First-principles data

formula  symmetry  system  functional  remark  result  measured
Na₂FeZnAs₂ (sodium iron zinc arsenide)  No. 115  neutral antisite iron on the arsenic sublattice, 24-atom supercell, referenced to the pure elements  PBEsol  not the ground state  E_f 2.87 eV  -
ordered CdTe₀.₅Se₀.₅  No. 115  -  LDA  -  θD from elastic constants 173.0 K  -
Ge2Si  Pmn21  (100) surface, 4.0 Å film, hydrogen-capped  HSE06  -  IP 5.48 eV  -
TiVS4  P2/m  sheet, 1 layer  PBE+D3(BJ)  -  work function Φ 5.57 eV  -
intermetallic Co₂Ni₂Cu  No. 166  (101̄1) face, t_film = 8.5 Å  LDA  -  calculated band gap Eg 0.00 eV  -
ordered Cd₀.₂₅Hg₀.₇₅S₀.₅Te₀.₅  No. 35  -  Stillinger-Weber (force field)  -  B0 50 GPa  -
Mg₂ZnO₃ (magnesium zinc oxide)  No. 164  (101̄0) face, t_film = 5.1 Å  LDA  -  IP 6.06 eV  -
intermetallic NaGa₄  -  (100)-oriented film, approximately 8 Å thick, with Al on the outermost Ga sites  PBEsol  -  mean distance to the closest neighbouring atom 2.699 angstrom; distance between the outermost atomic planes 6.771 angstrom; distance from a substituted site to the nearest host atom in the film 2.587 angstrom  -
rock-salt lead selenide  No. 225  -  TPSS  -  atomic volume 29.5 Å³ per atom  volume = 28.67 Å³/atom (298 K, diffraction)
Hf₄Zr₂Se₁₁S  -  2D sheet  PBE  -  IP 5.54 eV  -
Sn₃SeTe₂  No. 164  neutral tellurium interstitial, 24-atom supercell, referenced to the pure elements  PBE  doubtful: it includes the strain energy of another functional's geometry  E_f 3.84 eV  -
NbMoCN  No. 156  oxygen atom occupying a carbon lattice site, substitution level 1/9  PBEsol  -  substitutional energy -2.99 eV  -